crystal & symmetry & system & lab value & theory & remark & result \\
\hline
Zr3Sc2Zn & P4/mmm & - & - & LDA (VWN) & - & density of states within about 0.2 eV of the Fermi energy 1.220 states/eV per atom \\
SnMnTl$_2$S$_4$ & I$\bar{4}$2m & - & - & r2SCANh & - & V/N 25.5 A^3/atom \\
Zr2S2SeTe & P3m1 & - & - & LAK & - & density of states within about 0.2 eV of the Fermi energy 0.160 states/eV per atom \\
Ba1 C4 Ca1 N4 S4 & C2, #5 & - & - & AK13 & - & electron effective mass 2.85 m0 \\
MgBaRb$_2$Sb$_2$ & P$\bar{4}$m2 & - & - & PBEsol & - & electron effective mass 0.14 m0 \\
HfCdO$_3$ & Cmcm & - & - & PBEsol & - & mean electronic dielectric constant ε$_∞$ 5.284; isotropically averaged refractive index n(λ → ∞) 2.299 \\
TiRhAl2 & P4mm & - & - & HSEsol & - & theoretical band-gap energy 0.00 eV \\
PtScC$_2$ & P4/nmm & lattice fixed to that of ScCoC$_2$ & - & HSE06 & - & density of states within about 0.2 eV of the Fermi energy 0.163 states/eV per atom \\
AlGaNP & R3m & 4 GPa & - & PBEsol & - & V/N 14.9 A^3/atom \\
In$_2$AuIrMg$_4$ & P$\bar{6}$m2 & - & - & optB88-vdW & - & density of states within about 0.2 eV of the Fermi energy 0.368 states/eV per atom \\
SnPdBa & P6$_3$/mmc & - & - & HSE06 & - & formation energy from the elements -0.73 eV atom⁻¹ \\
VYN$_2$ & P6$_3$/mmc & - & - & HSE06 & doubtful: the gap is so narrow that the bands may be inverted & directional harmonic mean hole mass ⟨1/m$_h$*⟩⁻¹ 0.254 m0 \\
Nb5WC3N3 & P3m1 & - & - & PBEsol & - & frequency of the lowest Γ-point optical mode (negative values denote imaginary frequencies) 74.05 1/cm; ρ$_{ph}$(300 K) in the ab plane 18.77 uOhm cm; 300 K lattice-scattering resistivity along c 46.36 uOhm cm; electron-phonon coupling strength λ 0.299; mean free path of electrons at 300 K 7.644 nm \\
Ti4Ru3Al & P4/mmm & - & - & PET-OMAD-S (machine-learned potential) & - & formation energy from the elements -0.62 eV atom⁻¹ \\
Sc2Co3Ga & R-3m & at 5 GPa & - & rVV10 & - & density of states within about 0.2 eV of the Fermi energy 1.213 states/eV per atom \\
BiGa$_2$SbSe$_8$ & Cmmm & - & - & PBEsol & without LO-TO splitting & top zone-centre optical mode 215 1/cm \\
Pt$_5$Ge & C2/m & - & - & MACE-MPA-0 (machine-learned potential) & - & V/N 15.7 A^3/atom \\
SnInIr$_2$ & P4/mmm & - & - & r²SCAN & - & (ρλ)_c 7.428 10⁻¹⁶ Ω m² \\
In$_4$N$_2$PAs & P3m1 & - & - & WC & doubtful: it includes the strain energy of another functional's geometry & formation energy from the elements 0.09 eV atom⁻¹ \\
As1 Ca2 Na1 O1 & P4/mmm, #123 & - & - & WC & - & V/N 19.2 A^3/atom \\
Cu$_4$PtLa & P$\bar{6}$m2 & lattice fixed to that of SrPtCu$_4$ & - & PBEsol & - & density of states within about 0.2 eV of the Fermi energy 0.482 states/eV per atom; direction-averaged Drude plasma frequency 4.226 eV; intraband plasma energy for polarisation parallel to the basal plane 3.514 eV; ħω_p,c 5.375 eV; ⟨ρλ⟩ (orientational average) 14.46 10⁻¹⁶ Ω m²; resistivity–mean free path product in the basal plane 18.69 10⁻¹⁶ Ω m² \\
H$_5$NI$_2$ & Imm2 & - & - & r2SCAN+D3(BJ) & doubtful & directional harmonic mean hole mass ⟨1/m$_h$*⟩⁻¹ 1.188 m0 \\
HfNb$_5$ & C2/m & uniaxial strain ε = -1.5% along [100] & - & HSE12s+SOC & - & theoretical band-gap energy 0.00 eV \\
TiSrO$_3$ & P2$_1$/m & uniaxial strain ε = -1.5% along [001] & unstrained TiSrO3 (cubic perovskite, Pm-3m): smallest direct gap = 3.77 eV (single crystal, 300 K, spectroscopic ellipsometry) & HISS & - & theoretical smallest valence-to-conduction band gap at the same k-point 6.745 eV \\
PtLaSb & F$\bar{4}$3m & - & - & PBEsol & doubtful: the gap is so narrow that the bands may be inverted & electron effective mass 0.03 m0 \\
Sn$_3$HfZn$_4$O$_{12}$ & P$\bar{1}$ & - & - & r²SCAN & - & mean electronic dielectric constant ε$_∞$ 4.464; isotropically averaged refractive index n(λ → ∞) 2.113 \\
Ta$_4$TiZr$_3$Si$_4$ & Amm2 & - & - & optB86b-vdW & - & density of states within about 0.4 eV of the Fermi energy 0.549 states/eV per atom \\
FeV$_2$NbTi$_2$ & C2/m & - & - & PBEsol & - & V/N 14.7 A^3/atom \\
VLiBeO$_4$ & I$\bar{4}$ & biaxially strained by +2.25% in the (100) plane, cell otherwise fixed & - & r²SCAN & - & total energy per atom referenced to zero strain 5.210 meV atom⁻¹; average in-plane stress (tensile positive) 3.243 GPa \\
FeMn$_2$Si & F$\bar{4}$3m & - & - & HSE03 & not the ground state & theoretical band-gap energy 0.00 eV \\
ZrTiSe4Br4 & C2 & - & - & MACE-MPA-0+D3(BJ) (machine-learned potential) & - & V/N 26.1 A^3/atom \\
CdSn2Se3 & P-3m1 & - & - & TPSS & - & V/N 26.1 A^3/atom \\